[vdW-DF2] vacancy-ordered double perovskite Rb2PtCl6 [Fm-3m], -0.5% biaxial strain in the (001) plane: mean atomic volume = 28.8 Å3/atom [experiment: unstrained Rb2PtCl6 (Fm-3m): volume 26.82 Å³/atom (diffraction)]
[DFT (LDA)] Fe4ZnGa [C2/m], spins parallel: mean atomic volume = 11.3 Å3/atom
[DFT-PBEsol] Fe3AlGe2 [P6/mmm], no spin: mean atomic volume = 13.6 Å3/atom
[SOGGA] Zn₈Pb [I4/mmm]: mean atomic volume = 15.9 Å3/atom